According to WC, NiAs-type magnesium selenide (P6₃/mmc, No. 194) has an E_f of -1.3 eV/atom. Experiment gives MgSe (Fm-3m) a formation enthalpy of -293 kJ/mol (powder, tabulated experimental enthalpy).
At the PBE+U level, Gd2FeC4 (Ibam) shows a net magnetization of 2.0 μ_B/atom.
At the PBE level, Mn2SeTe (P-6m2) (-3.6% uniaxial strain along [0001]) shows a net magnetization of 0.0 μ_B/atom.
At the PBEsol level, C54-titanium disilicide shows a lattice constant a of 4.768 Å, a cell parameter along the b axis of 8.192 Å, a length of lattice vector c of 8.508 Å, a ρ_calc of 4.159 g/cm³, a mean nearest-neighbor separation of 2.526 Å and a distance from silicon to the closest atom in its first coordination shell of 2.520 Å. Experimentally, TiSi2 (Fddd) has a = 4.8, b = 8.268, c = 8.552 Å (diffraction, on the paper's own axes) and a density of 4.12 g/cm³ (C54, calculated from lattice constants, X-ray).
According to SevenNet-l3i5 (machine-learned potential), tetragonal AlAgPtRu₂ (I4mm, No. 107) has an E_f of -0.1 eV/atom.
At the MACE-MPA-0 (machine-learned potential) level, monoclinic Mn₄CaEuP₄ (P2/m, No. 10) (+0.8% equibiaxial strain in (001)) shows a strain-induced change in total energy of 1.022 meV/atom and a mean biaxial stress (tension positive) of 1.178 GPa.
At the HSE06 level, a sheet of VSeTe (on the lattice of MoSeTe) (remark: doubtful) shows an ionization potential (IP) of 5.6 eV.
According to PBEsol, cubic AgNa₃O (Pm3̄m, No. 221) has a bulk modulus B_0 of 31 GPa.
At the LDA level, a sheet of VTe2 shows a largest single-site spin moment (m_max) of 0.659 μB.
According to PBEsol, trigonal CSn₂SiO₈ (P3m1, No. 156) has an E_f of -1.4 eV/atom.
At the PBE level, orthorhombic Sn₂PbBaO₆ (Amm2, No. 38) (-1.6% equibiaxial strain in (001)) shows a strain-induced change in total energy of 6.754 meV/atom and a mean biaxial stress (tension positive) of -4.641 GPa.
At the MACE-MPA-0+D3(BJ) (machine-learned potential) level, rhombohedral NbCuO₃ (R3c, No. 161) (remark: without LO-TO splitting) shows a top zone-centre optical mode of 760 cm-1.
According to r2SCAN, cubic gallium(II) sulfide (Fm3̄m, No. 225) (lattice parameters set to GaSe values) has a near-Fermi-level density of states (DOS, window half-width ≈ 0.2 eV) of 0.474 states/eV per atom.
According to SCAN, rocksalt calcium selenide (Fm3̄m, No. 225) (+0.75% uniaxial strain parallel to [110]) has a mean atomic volume of 26 A^3/atom.
According to PBEsol, a nanosheet of BiSbI₆ (biaxial strain ε_∥ = +0.8%) has an ionization potential (IP) of 6.2 eV.
At the AM05 level, ZrW2TiSi4 (Pm) shows a near-Fermi-level density of states (DOS, window half-width ≈ 0.2 eV) of 0.643 states/eV per atom.